{"compound": "Rh5Be4Si", "space_group": "R-3m", "method": "r²SCAN", "density ρ [g/cm³]": 8.77, "formation energy with respect to competing phases [meV/atom]": 6, "energy of cohesion [eV/atom]": 5.49, "DOS at E_F [per eV per atom]": 0.24}
{"compound": "Y₂MnCrO₆", "space_group": "#14", "method": "r²SCAN+U", "calculated smallest direct gap [eV]": 1.17}
{"compound": "AuTe₂Br", "space_group": "#63", "method": "r²SCAN+D4", "ΔE_f [eV/atom]": -0.23}
{"compound": "BiCdO₂Br", "space_group": "#63", "method": "r²SCAN+rVV10", "net magnetization [μ_B/atom]": 0.00}
{"compound": "TaOI₂", "space_group": "#12", "method": "r²SCAN+rVV10", "calculated smallest direct gap [eV]": 1.25}
{"compound": "spinel zinc gallate", "method": "GGA-PBE", "calculated bandgap [eV]": 2.33}
{"compound": "CePtIn", "space_group": "#62", "method": "GGA-PBE", "density ρ [g/cm³]": 10.74, "formation energy with respect to competing phases [meV/atom]": 51, "energy of cohesion [eV/atom]": 4.94, "DOS at E_F [per eV per atom]": 2.15}
{"compound": "VO (vanadium monoxide)", "space_group": "#12", "experimental value": "VO (Fm-3m): volume 8.57 Å³/atom (diffraction)", "method": "r²SCAN+U", "volume per atom [Å³ per atom]": 10.0}
{"compound": "FeO(OH)·H₂O", "space_group": "#4", "experimental value": "Fe(OH)3 (phase not stated): formation enthalpy -823 kJ/mol, or -1.22 eV/atom (298 K, crystalline)", "method": "r²SCAN+U+rVV10", "ΔE_f [eV/atom]": -1.28}
{"compound": "Ni₉O₁₀", "space_group": "#2", "method": "r²SCAN+U", "volume per atom [Å³ per atom]": 9.4}
{"compound": "Li2Y3CuGe3", "space_group": "Amm2", "method": "GGA-PBEsol", "ΔE_f [eV/atom]": -0.76}
{"compound": "CoTeSe", "space_group": "Pmn21", "system": "transition: Curie", "method": "PBE force theorem, mean field", "Curie point from molecular-field theory with force-theorem exchange constants [K]": 232}